Computed values

Q: What does rVV10 give for MoReTe4 in P-6m2 (at a pressure of 3 GPa)?
A: The lattice constant a is 3.593 Å, the lattice constant c is 13.46 Å, the density is 8.746 g/cm³, the mean distance to the nearest neighbour is 2.735 Å, the shortest distance from Mo to its first shell of neighbours is 2.755 Å and the longest distance from Mo to its first shell of neighbours is 2.755 Å.

Task: estimate the DFT-PBE result for a sheet of BiSbTe3.
Answer: lattice constant a 4.369 Å, lattice constant b 7.586 Å, mean distance to the nearest neighbour 3.065 Å and height between the outermost atoms 7.526 Å

Task: estimate the DFT (r2SCAN) result for ZrWMo2N4 in P2/m (+3% [010] uniaxial strain).
Answer: lattice constant a 4.947 Å, lattice constant b 3.013 Å, lattice constant c 5.743 Å, density 10.15 g/cm³, mean distance to the nearest neighbour 2.189 Å and shortest distance from Mo to its first shell of neighbours 2.204 Å

Q: What does DFT (r2SCAN) give for In6Se7 in P21/m?
A: The lattice constant a is 9.529 Å, the lattice constant b is 4.097 Å, the lattice constant c is 17.90 Å, the density is 6.011 g/cm³, the mean distance to the nearest neighbour is 2.728 Å and the β of the conventional cell is 100.9 °.
When it is measured, a = 9.433 Å (on the paper's own axes).

Q: What does DFT-PBE give for Cr4Ga13Si4 in F-43m?
A: The lattice constant a is 11.01 Å.

Q: What does PBE+D3(BJ) give for Nb2O3Se in P3m1 (-3% biaxial strain parallel to (0001))?
A: The lattice constant a is 2.973 Å, the lattice constant c is 10.59 Å, the density is 6.410 g/cm³, the mean distance to the nearest neighbour is 2.150 Å, the shortest distance from O to its first shell of neighbours is 2.034 Å and the longest distance from O to its first shell of neighbours is 2.369 Å.

Q: What does DFT-PBE give for HfTi3NbN5 in R3m (-0.5% biaxial strain in the (0001) plane)?
A: The lattice constant a is 3.059 Å, the lattice constant c is 37.83 Å, the density is 7.883 g/cm³, the mean distance to the nearest neighbour is 2.153 Å, the shortest distance from Hf to its first shell of neighbours is 2.213 Å and the longest distance from Hf to its first shell of neighbours is 2.216 Å.

Task: estimate the DFT (LDA) result for CsPb2Br5 in I4/mcm.
Answer: lattice constant a 8.268 Å, lattice constant c 14.54 Å, density 6.325 g/cm³ and mean distance to the nearest neighbour 3.026 Å
In experiments on CsPb2Br5 (I4/mcm), a = 8.48, c = 15.25 Å (body-centered tetragonal, 300 K).

Q: What does DFT-PBE give for Ga2AlAs2Sb in Cm?
A: The lattice constant a is 13.83 Å, the lattice constant b is 4.174 Å, the lattice constant c is 5.899 Å, the density is 4.718 g/cm³, the mean distance to the nearest neighbour is 2.518 Å and the β of the conventional cell is 115.1 °.

Task: estimate the DFT-PBE result for In2GaAlO4 in P-31m (-1.5% biaxial strain parallel to (0001)).
Answer: lattice constant a 5.096 Å, lattice constant c 13.19 Å, density 6.556 g/cm³, mean distance to the nearest neighbour 2.035 Å, shortest distance from In to its first shell of neighbours 2.289 Å and longest distance from In to its first shell of neighbours 2.291 Å

Q: What does PBE+D3(BJ) give for AlB3N4 in Pmm2 (at 1.5 GPa)?
A: The lattice constant a is 2.636 Å, the lattice constant b is 6.109 Å, the lattice constant c is 4.708 Å, the density is 2.528 g/cm³ and the mean distance to the nearest neighbour is 1.498 Å.

Q: What does DFT-PBE give for Na2LiF3 in P-3m1 (-2% biaxial strain parallel to (0001))?
A: The lattice constant a is 3.108 Å, the lattice constant c is 7.937 Å, the density is 2.750 g/cm³, the mean distance to the nearest neighbour is 2.205 Å, the shortest distance from F to its first shell of neighbours is 2.124 Å and the longest distance from F to its first shell of neighbours is 2.286 Å.